DFT results

(100)-oriented Cd2OSe surface (No. 62), 9.0-Å-thick slab by HSE06 -> ionization potential (IP) 5.2 eV
La5Ge2Te (No. 69), Al substitutional on Ge (site 2 of 2), 1/8 substitution by r2SCAN -> substitution energy E_sub 1.3 eV
Cu5Al11 (No. 99) by r2SCAN -> unit cell dimension a 3.870 Å, c 15.34 Å
PtAl4Ge, (101) film, about 14 Å thick (on the ordered crystal's own axes), with In for the outermost Al by HSE06 -> calculated Eg 0.0 eV
Sc5HfZn6, (010)-oriented film, approximately 14 Å thick, {110} in cubic notation by vdW-DF -> work function 3.0 eV
In6GaNAs6 (No. 8), neutral In antisite on the As site (site 3 of 6), simulation box of 42 atoms by r2SCAN (remark: doubtful) -> total spin magnetic moment of the cell 0.444 μB, maximum site-projected spin moment 0.058 μB
Hf5Si3 (No. 193), Co substitutional on Si, 1/12 substitution by r2SCAN+rVV10 -> substitution energy E_sub 2.2 eV
MgZn3SeTe3 (Pmm2) by GAM -> conduction-band effective mass 0.10 mₑ
(101)-oriented RbCaCl3 surface (No. 127), 4.4-Å-thick slab by HSE06 -> average nearest-neighbor distance ⟨dNN⟩ 2.774 Å, slab thickness between the outermost nuclei 3.509 Å, minimum distance between any two atoms 2.633 Å
NaBeSb (No. 194), Ge substitutional on Sb, 1/8 substitution by r2SCAN (remark: doubtful) -> total spin magnetic moment of the cell 0.305 μB, maximum site-projected spin moment 0.087 μB
HfSnO4 (No. 65), neutral O self-interstitial, vs. pure elements, 48 atoms/cell by MACE-MPA-0+D3(BJ) (machine-learned potential) -> energy of formation 1.7 eV
WCrFeAl (No. 216), Ga substitutional on Al, 1/8 substitution by r2SCAN+rVV10 (remark: doubtful: the cells may be in different spin or electronic states, so their differences needn't come from the stated change) -> electronic density of states near the Fermi level (within about 0.4 eV) 0.686 states/eV per atom, spin polarisation in the vicinity of the Fermi level -71.12 %, maximum site-projected spin moment 1.417 μB
Cs2Li2HfSe4 (C222), neutral Li-on-Hf antisite, 36-atom cell by TM -> total spin magnetic moment of the cell 1 μB, maximum site-projected spin moment 0.407 μB
Fe5Al4Si (P4/mmm), (110) surface, 6.0 Å film by SevenNet-0 (machine-learned potential) -> surface energy 1.8 J/m^2
SrPtGe3 (I4mm) by PBEsol -> electronic density of states near the Fermi level (within about 0.2 eV) 0.326 states/eV per atom
NaLiPo2Se2S2 (F222) by PBEsol (remark: doubtful: the k-mesh, or the interpolation on it, may be too coarse) -> unit cell dimension a 8.196 Å, unit-cell edge length b 8.221 Å
Ba2Sc2O2Te3 (No. 12) by PBEsol -> formation energy from the elements -2.2 eV atom⁻¹
Be2Cu4Sn2PS7 (No. 46), middle pair by HSE06 (remark: doubtful: it includes the strain energy of another functional's geometry) -> pair association energy (negative favors association) -0.358 eV
ordered Hg0.4Zn0.6Te (No. 160) by PET-OMAD-S (machine-learned potential) -> lowest zone-centre optic mode frequency (negative when imaginary) 17.80 cm-1
FeAuZn (No. 129) by r2SCAN+rVV10 -> electronic density of states near the Fermi level (within about 0.4 eV) 0.460 states/eV per atom, spin polarisation in the vicinity of the Fermi level -41.28 %, maximum site-projected spin moment 2.808 μB
NaLiS (No. 129), Pb substitutional on Na, dopant: Pb, 25% by LDA (remark: doubtful) -> total spin magnetic moment of the cell 0.296 μB, maximum site-projected spin moment 0.070 μB
Mn13Si3 (No. 221), neutral Mn vacancy (site 1 of 4), simulation box of 32 atoms by PBEsol (remark: doubtful) -> electronic density of states near the Fermi level (within about 0.4 eV) 1.239 states/eV per atom, spin polarisation in the vicinity of the Fermi level 35.51 %, total spin magnetic moment of the cell 5.778 μB, maximum site-projected spin moment 2.078 μB
Ga3P2As (No. 156), Cd substitutional on Ga (site 4 of 6), 1/18 substitution by LDA (remark: doubtful: it includes the strain energy of another functional's geometry) -> substitution energy E_sub 1.1 eV
Na2HgSnSe4 (No. 82), Ag substitutional on Hg, 1/4 substitution by TM -> total spin magnetic moment of the cell 1 μB, maximum site-projected spin moment 0.192 μB
(101)-oriented ScNi2Cu4 surface (No. 139), 11.2-Å-thick slab by LDA -> work function 5.0 eV
Y3Pd3Ag2 (No. 193) by HSE06 (remark: doubtful: it includes the strain energy of another functional's geometry) -> formation energy from the elements -0.7 eV atom⁻¹
RuO2 (Pa-3) by optPBE-vdW -> electronic density of states near the Fermi level (within about 0.4 eV) 0.592 states/eV per atom
(11-20)-oriented ordered In0.5Ga0.5As0.5Sb0.5 surface (No. 156), 8.6-Å-thick slab by HSE06 -> ionization potential (IP) 5.3 eV
MnCo2Ge (No. 123) by PBEsol -> elastic modulus C33 275.5 GPa, elastic modulus C44 143.8 GPa, maximum site-projected spin moment 2.967 μB, Hill-averaged Poisson ratio 0.314; vs experiment: MnCo2Ge (Fm-3m): ordered moment = 3.25 μB (for Mn, XMCD)
In2AlBAs4 (No. 38), Si substitutional on B, 1/4 substitution by r2SCAN (remark: doubtful: the moment doesn't fit the electron count, so bands are partly filled on this k-mesh) -> total spin magnetic moment of the cell 0.629 μB, maximum site-projected spin moment 0.082 μB
RuPdAs (No. 216), P substitutional on As, 1/16 substitution by PBEsol -> substitution energy E_sub -0.9 eV
(110)-oriented SrLa4Se5 surface (No. 139), 12.1-Å-thick slab by HSEsol -> electronic density of states near the Fermi level (within about 0.2 eV) 0.427 states/eV per atom